Crystal; Space group; System; experiment; Functional; Remark; Result
polar orthorhombic HfO2; Pca21, no. 29; La replacing Hf adjacent to the O vacancy; -; PBE0; -; "metastable transition level above valence band (-1/-2) 5.83 eV; metastable transition level above valence band (-2/-3) 5.77 eV"
C; Fd-3m, no. 227; interstitial C adjacent to H at an interstitial site; -; HSE06; -; "binding energy (positive if they attract) (Fermi level at the valence band's top) 2.45 eV; binding energy (positive if they attract) (Fermi level at mid-gap) 4.00 eV; binding energy (positive if they attract) (Fermi level at the conduction band's bottom) 2.57 eV; binding energy (positive if they attract) (between neutral defects) 4.00 eV"
CoYSr3O6; R-3c, no. 167; (01-12) face, a half-occupied layer of Co termination above O, from the bulk band edges; -; r2SCAN+U; -; electron affinity 1.64 eV
C26H20N4O18Tb2; P-1, no. 2; (10-1) face, H (out of CH) termination above 2 H (out of CH2O), O, a half-occupied layer of C2H2O2, CO (out of CH2O), C (out of CH) and C2H, from the bulk band edges; -; HSE06; 4f levels left out; ionization energy 7.45 eV
monoclinic ZrO2; -; oxygen–zirconium divacancy; -; HSE06; -; "net spin moment (charge -2) 0 μB; net spin moment (charge -3) 1 μB"
BaAs2O6; C2/c; interstitial H; -; r2SCAN with HSE06 band edges; -; "transition level above valence band (+1/-1) 3.39 eV; transition level below conduction band (+1/-1) 1.61 eV"
γ-Y2Si2O7; P21/c, no. 14; (010) face, O termination above O and Y, from the bulk band edges; -; r²SCAN; -; ionization energy 7.23 eV
Nd3FeGaSe7; P63; (11-20) surface, ending in Nd over Nd and Se; -; r²SCAN; -; outer atoms move out from slab middle (Nd) -0.43 Å
Chevrel-phase Mo3Se4; -; (01-12) face, Se termination above Se and Mo; -; r²SCAN; -; work function 5.41 eV
GaLaSrO4; I4mm, no. 107; H at an interstitial site, at the chemical potential limit most favorable to the defect; -; r2SCAN with HSE06 band edges; -; formation energy with Fermi level in mid gap 0.76 eV
diamond cubic Si; Fd-3m; C on Si's site next to Sb on Si's site; -; r²SCAN; -; binding energy (positive if they attract) (C_Si(0) + Sb_Si(+1) → C_Si–Sb_Si(+1)) -0.08 eV
Al4SiO8; C2/m, no. 12; interstitial Si, at the chemical potential limit most favorable to the defect; -; r2SCAN with HSE06 band edges; -; formation energy with Fermi level in mid gap 3.83 eV
NH4CsF2; Pnma, no. 62; S replacing N; -; r2SCAN with HSE06 band edges; -; "transition level above valence band (+1/-1) 4.92 eV; transition level below conduction band (+1/-1) 2.80 eV"
V5S4; I4/m; (110) surface, ending in S over V; -; r²SCAN; -; work function 3.72 eV
Pt4La3; R-3, no. 148; (11-20) face, a half-occupied layer of Pt termination above La; -; r²SCAN; -; work function 3.42 eV
CdBeSi2As4; I-4, no. 82; (110) face, As termination above BeSi, from the bulk band edges; -; HSE06; -; electron affinity 3.79 eV
Ca4Si2O7F2; P21/c, no. 14; F vacancy, Wyckoff 4e, x = 0.43, y = 0.51, z = 0.6; -; r2SCAN with HSE06 band edges; further charges may be stable; "zero phonon line (hole capture at charge 0) 4.63 eV; relaxation energy (hole capture at charge 0) 1.43 eV; mean phonon energy (hole capture at charge 0) 47 meV; lower bound on the Huang Rhys factor (hole capture at charge 0) 30.7; classical barrier to nonradiative capture (hole capture at charge 0) 1.78 eV; emission peak if radiative (hole capture at charge 0) 3.20 eV"
GaAg3La2; Pmm2, no. 25; (010) face, LaAg2 termination above LaAgGa and, on the other side, LaAgGa termination above LaAg2; -; r²SCAN; -; "mean surface energy 1.10 J/m²; mean tensile surface stress averaged over directions 1.1 N/m"
HfNa2Si2O7; P-1, no. 2; Hf antisite on the Na site, on the 2i (0.26, 0.15, 0.51) site; -; r2SCAN with HSE06 band edges; further charges may be stable; "unpaired electrons (charge +3) 0.00; unpaired electrons (charge +2) 1; unpaired electrons (charge +1) 0.00; unpaired electrons (charge 0) 1; unpaired electrons (charge -2) 1"
Cs2Cr(SO4)2·6H2O; P21/c, no. 14; (010) face, O termination above H; -; r2SCAN+U; -; "empty surface states below conduction bottom 0.14 eV; tensile surface stress averaged over directions 0.4 N/m"
ZrErSb; I4/mmm, no. 139; (101) face, a half-occupied layer of Zr termination above Er; -; r²SCAN; -; tensile surface stress averaged over directions 1.0 N/m
ordered BeSiAs1.5P0.5; C2, no. 5; Li replacing Be; -; DD-RSH-CAM; -; "transition level above valence band (0/-1) 0.05 eV; transition level below conduction band (0/-1) 1.60 eV"
Mg2ZnS3; Cc; F on S's site, site 4a at 0.38 0.24 0.62, in the growth that favours it most; -; r2SCAN with HSE06 band edges; -; formation energy with Fermi level in mid gap 1.05 eV
chalcopyrite AlAgS2; -; Al antisite on the S site, at the chemical potential limit most favorable to the defect; -; r2SCAN with HSE06 band edges; further charges may be stable; "formation energy with Fermi level at valence band top (charge +3) 1.90 eV; formation energy with Fermi level at valence band top (charge +2) 2.70 eV; formation energy with Fermi level at valence band top (charge +1) 3.52 eV; formation energy with Fermi level at valence band top (charge 0) 5.32 eV; formation energy with Fermi level at valence band top (charge -1) 7.61 eV; formation energy with Fermi level at valence band top (charge -2) 11.12 eV"
Na2LuMoO8P; Ibca, no. 73; N replacing O, crystallographic site 16f, atomic coordinates (0.04, 0.13, 0.77); -; DD-RSH-CAM; further charges may be stable; "transition level above valence band (0/-1) 4.23 eV; transition level below conduction band (0/-1) 3.96 eV"
Rh; -; (100) face, Rh termination above Rh; -; r²SCAN; -; surface energy 2.67 J/m²
ZnSiAsP; Cc, no. 9; (010) face, ZnAs termination above SiP; -; r²SCAN; -; calculated gap at face 0.77 eV
4H-SiC; P63mc; Be on Si's site next to Mg on Si's site; -; r²SCAN; -; "binding energy (positive if they attract) (Be_Si(0) + Mg_Si(0) → Be_Si–Mg_Si(0)) 0.58 eV; binding energy (positive if they attract) (Be_Si(-1) + Mg_Si(0) → Be_Si–Mg_Si(-1)) 0.35 eV; binding energy (positive if they attract) (Be_Si(-1) + Mg_Si(-1) → Be_Si–Mg_Si(-2)) -0.03 eV; binding energy (positive if they attract) (Be_Si(-2) + Mg_Si(-1) → Be_Si–Mg_Si(-3)) -0.43 eV"
La5Si4; P41212, no. 92; (100) face, Si termination above LaSi; -; r²SCAN; -; outer atoms move out from slab middle (Si) -0.36 Å
CoCu2B2O6; P21/c, no. 14; (10-2) face, O termination above O and Cu2CoBO2; -; r2SCAN+U; -; surface energy 0.30 J/m²
ScKO2; R-3m, no. 166; interstitial O; -; HSE06; -; "transition level above valence band (+1/0) 0.82 eV; transition level below conduction band (+1/0) 4.54 eV; transition level above valence band (0/-2) 3.50 eV; transition level below conduction band (0/-2) 1.87 eV"
3R-MoTe2; -; (0001) face, Te termination above Mo, from the bulk band edges; MoTe2 (P63/mmc): electron affinity = 4.14 eV (film, 5.6 nm, UPS valence edge combined with the Tauc gap); r2SCAN+rVV10; -; electron affinity 3.96 eV